First-principles data

- Hf₂N₂O (C2/m, No. 12): DFT (PBEsol) theoretical band gap 1.92 eV
- AgMg₂GaSe₄ (Pmn2₁, No. 31), +3.6% biaxial strain in the (010) plane, other dimensions held: DFT (PBEsol) theoretical band gap 1.08 eV
- Zn₄S₃Se (Pm, No. 6), +0.75% uniaxial strain along [001]: mBJ theoretical band gap 3.31 eV
- SbTaCl8 (Cmmm), at 0.5 GPa: HSE06@PBE theoretical band gap 2.01 eV
- Mg₃ZnO₄ (P4/mmm, No. 123), -1.2% uniaxial strain along [001]: GW (G0W0@PBE) theoretical band gap 4.46 eV
- Ta₃C₂ (R3m, No. 160), on the lattice of Zr3C2: DFT (PBE) theoretical band gap 0.00 eV
- GaBP₂ (P3m1, No. 156), +1% uniaxial strain along [0001]: SCAN theoretical band gap 0.54 eV
- InGaSe2 (P63mc), -1.5% biaxial strain in the (0001) plane, other dimensions held: PBE+D3(BJ) theoretical band gap 0.70 eV
- wurtzite GaN, +1.5% uniaxial strain along [11-20]: GW (G0W0@PBE) theoretical band gap 2.95 eV; vs experimental value: unstrained GaN (P63mc): band gap 3.42 eV (direct)
- TaMoCN (Cm, No. 8), on the lattice of TaNbCN: DFT (PBEsol) theoretical band gap 0.00 eV
- Cs₂Pb₂Cl₃Br₃ (P4mm, No. 99), at 2 GPa: HSE06@PBE theoretical band gap 2.62 eV; vs experimental value: CsPbBr1.5Cl1.5 (alloy, Pnma) at ambient pressure: band gap 2.6 eV (diffuse reflectance)
- In₆AlAs₄Sb₃ (R3m, No. 160), -2% biaxial strain in the (0001) plane: DFT (PBE) theoretical band gap 0.00 eV
- RuCoNi₂Si₈ (P4mm, No. 99), -0.5% biaxial strain in the (001) plane: DFT (PBE) theoretical band gap 0.00 eV
- Mo5B2Si (I4/mcm), -1.2% biaxial strain in the (001) plane: DFT (PBEsol) theoretical band gap 0.00 eV; vs experimental value: unstrained Mo5B2Si (I4/mcm): band gap 0 eV (a metal, no gap)
- Na6BiSbO8 (P2), -3% biaxial strain in the (100) plane: RPBE theoretical band gap 1.45 eV
- Mg2Hg3Zn3S8 (P3m1), +2% biaxial strain in the (0001) plane: HSE06@PBE theoretical band gap 1.31 eV